* hexagonal Al3Sb3Ti10(0001) surface (space group P-62m): DFT-r2SCAN surface energy γ 1.59 J m⁻²
* AlVO3 (space group R3c): r²SCAN+U shear modulus 102 GPa, Young modulus 267 GPa
* monoclinic FMoNaO3 (space group P21/m): DFT-r2SCAN formation energy per atom -2.39 eV per atom
* ullmannite-type BiIrS(210) surface: DFT-r2SCAN surface energy γ 0.99 J m⁻²
* orthorhombic NP2V5 (space group Pbam): DFT (LDA) volume per atom 11.0 Å³ per atom
* SrReO4 (space group Pbcn): DFT-r2SCAN density 6.21 g/cc, energy relative to the most stable decomposition products 19 meV atom⁻¹, cohesive energy per atom 5.80 eV per atom
* rhombohedral NiO12Re2Sr4 (space group R-3m): a test of r²SCAN's magnetic order (no splitting calculated) (remark: not an altermagnet) HSE06 mean altermagnetic band splitting 0.000 eV
* monoclinic Ca4CdO5 (space group C2/m): DFT-r2SCAN shear modulus 74 GPa, Young modulus 184 GPa
* V7W (space group R-3m): DFT-r2SCAN (remark: the magnetic order is undecided) maximum local magnetic moment 0.63 Bohr magnetons, saturation magnetisation μ_0M_s 0.00 T, absolute value of the spin polarization at E_F 0.00 %, energy of the lowest non-ferromagnetic order relative to the ferromagnetic state -4 meV per magnetic atom
* rhombohedral As2Cu4K (space group R-3m): DFT-r2SCAN density 5.90 g/cc, energy relative to the most stable decomposition products -15 meV atom⁻¹, cohesive energy per atom 3.39 eV per atom, electronic DOS g(E_F) 0.28 per eV per atom
* hexagonal BaCoH2Sb (space group P63/mmc): DFT-r2SCAN maximum local magnetic moment 0.61 Bohr magnetons, saturation magnetisation μ_0M_s 0.00 T, absolute value of the spin polarization at E_F 0.00 %, energy of the lowest non-ferromagnetic order relative to the ferromagnetic state -42 meV per magnetic atom
* triclinic As16S17(010) surface (space group P1): r²SCAN+rVV10 surface energy γ 0.15 J m⁻²
* IrSn2 (space group Fm-3m): DFT-r2SCAN density 11.04 g/cc, energy relative to the most stable decomposition products -45 meV atom⁻¹, cohesive energy per atom 4.81 eV per atom, electronic DOS g(E_F) 0.41 per eV per atom
* tetragonal Be2STe (space group I-42d): r²SCAN+rVV10 volume per atom 18.0 Å³ per atom
* Mn4Al11 (space group P-1), (110) surface: DFT-r2SCAN surface energy γ 1.47 J m⁻²
* YInO3 (space group P63cm), (11-20) surface: DFT-r2SCAN surface energy γ 1.03 J m⁻²
* monoclinic Cd2Cu2Sr (space group C2/m): DFT-r2SCAN bulk modulus K 52 GPa
* AcBiSe (space group I4/mmm), (001) surface: r²SCAN+rVV10 surface energy γ 0.68 J m⁻²
* trigonal AgAsO6Te (space group P-31c): DFT-HSE06 calculated minimum direct band gap 2.11 eV
* rhombohedral InS3Si (space group R-3): DFT-HSE06 calculated bandgap 2.50 eV
* rhombohedral MgHfO3 (magnesium hafnate) (space group R3c): r²SCAN0 magnetic moment per atom 0.00 μB/atom
* α-BaZn2As2 (space group Pnma): r²SCAN+rVV10 volume per atom 22.8 Å³ per atom; vs lab value: volume 23.19 Å³/atom (diffraction)
* half-Heusler MnPtSn: DFT-r2SCAN shear modulus 31 GPa, Young modulus 86 GPa
* orthorhombic BrI2Si(120) surface (space group Pnma): r²SCAN+rVV10 surface energy γ 0.12 J m⁻²